Simulation summary

| Compound | Space group | System | expt. | Method | Result |
|---|---|---|---|---|---|
| cubic CoTi | Pm$\bar{3}$m, #221 | - | shear modulus 54 GPa, Young's modulus 143 GPa, C11 203 GPa (rectangular parallelepiped resonance), C12 129 GPa (rectangular parallelepiped resonance) | r2SCAN | mean density of states in a window of roughly ±0.4 eV centred on E$_{F}$ 0.625 states/eV per atom; DOS spin polarization near E$_{F}$ 63.67 %; Voigt–Reuss–Hill shear modulus 87.79 GPa; polycrystalline Young's modulus (Hill) 222.7 GPa; elastic stiffness c11 275.2 GPa; elastic stiffness c12 102.8 GPa |
| monoclinic titanium trialuminide | C2/m, #12 | manganese at the titanium position, 1 in every 6 substituted | - | PW91 | mean density of states in a window of roughly ±0.4 eV centred on E$_{F}$ 0.596 states/eV per atom; DOS spin polarization near E$_{F}$ -0.58 %; total magnetization of the cell 1.935 μB; maximum site-projected spin moment 2.474 μB |